Calculated properties

## titanium tungsten silicide (TiWSi4) (space group Amm2, no. 38)
LAK results
remark: doubtful: it includes the strain energy of another functional's geometry
formation energy per atom: -0.05 eV/atom

## B1 TaC
r2SCAN results
compression modulus: 340 GPa
expt.: bulk modulus 330 GPa

## mercury zinc telluride (HgZnTe2) (space group P3m1, no. 156), +1.5% biaxial strain in the (0001) plane
PBEsol results
total energy per atom referenced to zero strain: 3.282 meV atom⁻¹
average in-plane stress (tensile positive): 1.173 GPa

## yttrium indium gallium oxide (Y2InGaO6) (space group P-6m2, no. 187)
MACE-MPA-0 (machine-learned potential) results
compression modulus: 156 GPa

## magnesium zinc oxide (MgZnO2) (space group Cm, no. 8)
PBE0@PBE results
calculated Eg (direct): 4.317 eV
expt.: MgZnO2 (alloy, P63mc): band gap 4.5 eV (film)

## β-SnSe (space group Cmcm, no. 63), +1.6% biaxial strain in the (010) plane, other dimensions held
rev-vdW-DF2 results
remark: doubtful
calculated E_gap: 0.56 eV
expt.: unstrained SnSe (B29, Pnma): band gap 0.88 eV

## InB3N3Sb (space group Pmm2, no. 25), at 2 GPa
PBE+D3(BJ) results
a-axis lattice constant: 2.637 angstrom
b-axis lattice constant: 6.288 angstrom
lattice constant c: 8.436 angstrom
density: 3.693 g cm⁻³
mean nearest-neighbour distance: 1.595 angstrom
shortest In–neighbor distance in the first coordination shell: 2.248 angstrom

## KCO2 (space group Pbam, no. 55), +3% shear strain between [010] and [001]
PBE results
remark: doubtful
harmonic average of the effective mass of holes over crystal directions: 2.990 mₑ

## intermetallic IrCo2 (space group P3m1, no. 156), -2% biaxial strain in the (0001) plane
PBE results
out-of-plane strain normal to (0001): 1.230 %

## spinel Zr3N4
PBEsol results
compression modulus: 217 GPa
expt.: Zr3N4 (cubic (c-Zr3N4), I-43d): bulk modulus 219 GPa

## BaAlGeH (space group P3m1)
r2SCAN results
remark: doubtful: it includes the strain energy of another functional's geometry
formation energy per atom: -0.61 eV/atom

## AlB2N3 (space group R32, no. 155), at 1 GPa
HSE06 results
calculated E_gap: 3.36 eV

## indium gallium phosphide (In2GaP3) (space group I-4m2, no. 119), -3% biaxial strain in the (001) plane, other dimensions held
r2SCAN results
lowest zone-center optical phonon frequency (negative if imaginary): 61.69 cm^-1

## Cd5SnS2Se4 (space group P3m1, no. 156)
r2SCAN+D3(BJ) results
electron effective mass: 0.20 mₑ

## Cs2Pt3S2Se2 (space group Fmm2, no. 42), +1% biaxial strain in the (001) plane
PBE results
V/N: 30.8 Å³/atom

## intermetallic Zr4Mo5Fe3 (space group C2/m, no. 12), +1% uniaxial strain along [010]
EAM (force field) results
V/N: 16.5 Å³/atom